When the (110) surface plane of Ta₄MoSb₄ (I4/m) is calculated with DFT (r2SCAN), the WF is 3.93 eV. We ran hybrid DFT (HSE06) on Sr₃CaTi₄O₁₂ (C2) and found that its theoretical band gap with SOC is 3.61 eV. We ran DFT (PBEsol) on NbSiSb (P4/nmm) and found that its net spin moment is 0.00 μB per atom. We ran DFT (r2SCAN) on SrAu₁₁In (C2/m) and found that its E_ads(COOH) − E_ads(HCOO) (r2SCAN) is 0.688 eV. We ran G0W0 with the Bethe-Salpeter equation (from r2SCAN) on Na3Ag3W2O6F6 (R-3) and found that its lowest direct excitonic transition energy from G₀W₀ and the Bethe–Salpeter equation is 3.37 eV and its theoretical binding energy of the exciton associated with the optical gap is 1.20 eV. We ran RPBE on the (010) surface plane of Ag₂ZnSnTe₂S₂ (Fmm2) (remark: relaxed again to a volume 10% larger than its try's) and found that its hydrogen adsorption energy calculated with the RPBE functional is -0.26 eV. When Mg3Ta2O8 (C2/c) is calculated with hybrid DFT (HSE06), the V/N is 12.3 Å³ per atom. We ran r2SCAN+D4 on 1T-NbTe₂ (remark: the magnetic order is undecided) and found that its net spin moment is 0.00 μB per atom. When Pb5Bi2S8 (C2/m) is calculated with DFT (r2SCAN), the ρ is 7.06 g cm⁻³, the E_compound − E_competing phases is 11 meV per atom and the E_coh is 3.40 eV per atom. We ran r2SCAN+rVV10 on Y₃H₂ (P3̄m1) and found that its average surface energy of the equilibrium crystal shape is 1.08 J/m2, its equilibrium morphology flatness is 1, its particle elongation (Gibbs–Wulff construction) is 1.01, its sphericity of the equilibrium crystal shape is 0.94 and its nanoparticle formation energy (size 5 nm) is -0.234 eV per atom. When NbNi₄As₂ (P4₂/mnm) is calculated with DFT (r2SCAN), the theoretical band-gap energy is 0.00 eV. We ran HSEsol on Cd₂SnSiAs₄ (I4̄) and found that its theoretical minimum direct band gap is 0.92 eV, its theoretical band gap with SOC is 0.84 eV, its ρ is 5.50 g cm⁻³ and its E_compound − E_competing phases is 3 meV per atom. When spinel MgIn2O4 (Fd-3m) is calculated with DFT (r2SCAN), the V/N is 12.8 Å³ per atom. When a neutral O vacancy in orthorhombic DyFeO₃ is calculated with r2SCAN+U (remark: 4f moments left out), the change in net magnetic moment per vacancy is 0.00 μ_B. We ran DFT (r2SCAN) on K₂MnO₄ (Pnma) and found that its V/N is 16.3 Å³ per atom. Experiment gives it a volume of 16.65 Å³/atom (diffraction). When Dy₃Y₂S₇ (C2/m) is calculated with DFT (r2SCAN), the V/N is 22.8 Å³ per atom.